DFT results

According to HSE06, tetragonal ordered In0.5Ga0.5N (I-42d) has a calculated minimum direct energy gap of 1.53 eV. As measured, In0.5Ga0.5N (alloy, wurtzite, P63mc) has a band gap of 1.75 eV (film, 295 K, optical absorption). According to HSE06, orthorhombic Au4Sb2O5 (Pnna) has a calculated minimum direct energy gap of 2.55 eV, a mass per unit volume of 9.83 g/cm³ and a decomposition energy ΔEd (compound minus competing phases) of 355 meV per atom. According to HSE06, cubic Sn2Ta2O7 (Fd-3m) has a calculated minimum direct energy gap of 2.46 eV. At the HSE06 level, rhombohedral Al6C3N2 (R-3m) shows a calculated minimum direct energy gap of 3.27 eV, a mass per unit volume of 3.16 g/cm³ and a decomposition energy ΔEd (compound minus competing phases) of 56 meV per atom. Measurements on Al6C3N2 (R-3m) find a density of 3.04 g/cm³. According to HSE06, tetragonal AgMg2AlSe4 (I-42m) has a calculated minimum direct energy gap of 2.90 eV, a mass per unit volume of 4.05 g/cm³ and a decomposition energy ΔEd (compound minus competing phases) of -2 meV per atom. According to HSE06, tetragonal Al2GeTe (I-42d) has a calculated minimum direct energy gap of 1.64 eV, a calculated electronic band gap Eg with SOC included of 1.48 eV, a mass per unit volume of 3.94 g/cm³ and a decomposition energy ΔEd (compound minus competing phases) of -1 meV per atom. At the HSE06 level, cubic Yb3Ga5O12 (Ia-3d) shows a calculated minimum direct energy gap of 4.83 eV, a calculated electronic band gap Eg with SOC included of 4.60 eV, a mass per unit volume of 7.75 g/cm³ and a decomposition energy ΔEd (compound minus competing phases) of -32 meV per atom. According to HSE06, monoclinic Cu2SiTe3 (Cc) has a calculated minimum direct energy gap of 0.97 eV and a calculated electronic band gap Eg with SOC included of 0.68 eV. At the HSE06 level, CrV2O5 (C2/c) shows a calculated minimum direct energy gap of 1.17 eV. According to r2SCAN+rVV10, monoclinic CsZr2I9 (P2/c) has a calculated minimum direct energy gap of 2.07 eV. According to HSE06, monoclinic CsMn(SCN)3 (P2_1/c) has a calculated minimum direct energy gap of 4.19 eV and a calculated electronic band gap Eg with SOC included of 4.17 eV. According to HSE06, tetragonal Cu2CdSiSe4 (I-42m) has a calculated minimum direct energy gap of 1.52 eV and a calculated electronic band gap Eg with SOC included of 1.44 eV. According to HSE06, CaSnO3 (R-3) has a calculated minimum direct energy gap of 5.08 eV. At the HSE06 level, Y2Ti3O9 (Pnma) shows a calculated minimum direct energy gap of 4.25 eV. According to HSE06, tetragonal GdSeF (P4/nmm) has a calculated minimum direct energy gap of 1.82 eV and a calculated electronic band gap Eg with SOC included of 1.67 eV. At the HSE06+D3 level, monoclinic AgHg2InS4 (Cm) shows a calculated minimum direct energy gap of 0.74 eV, a calculated electronic band gap Eg with SOC included of 0.73 eV, a mass per unit volume of 6.41 g/cm³ and a decomposition energy ΔEd (compound minus competing phases) of 29 meV per atom. According to HSE06, orthorhombic Rb2Zn5As4 (Cmcm) has a calculated minimum direct energy gap of 1.43 eV. At the HSE06 level, cubic double perovskite Ba2ZnUO6 shows a calculated minimum direct energy gap of 3.73 eV, a mass per unit volume of 7.58 g/cm³ and a decomposition energy ΔEd (compound minus competing phases) of 39 meV per atom. At the HSE06 level, monoclinic BaNb3O7N (Cm) shows a calculated minimum direct energy gap of 2.96 eV, a calculated electronic band gap Eg with SOC included of 2.68 eV, a mass per unit volume of 5.08 g/cm³ and a decomposition energy ΔEd (compound minus competing phases) of 72 meV per atom. According to HSE06+D3, rhombohedral GeSb2S4 (R-3m) has a calculated minimum direct energy gap of 0.61 eV, a calculated electronic band gap Eg with SOC included of 0.53 eV, a mass per unit volume of 4.82 g/cm³ and a decomposition energy ΔEd (compound minus competing phases) of 98 meV per atom. At the HSE06 level, rhombohedral Al4B6O15 (R3) shows a calculated minimum direct energy gap of 8.00 eV. At the HSE06 level, monoclinic Li2HfO3 (lithium metahafnate) (C2/m) shows a calculated minimum direct energy gap of 6.28 eV. At the HSE06 level, orthorhombic Zn2VN3 (Cmc2_1) shows a calculated minimum direct energy gap of 2.53 eV. In experiments on Zn2VN3 (alloy, P63mc), the band gap is 2.15 eV (film, optical transmittance edge). At the HSE06 level, In2SeS2 (I41md) shows a calculated minimum direct energy gap of 2.71 eV, a calculated electronic band gap Eg with SOC included of 2.65 eV, a mass per unit volume of 3.90 g/cm³ and a decomposition energy ΔEd (compound minus competing phases) of 17 meV per atom.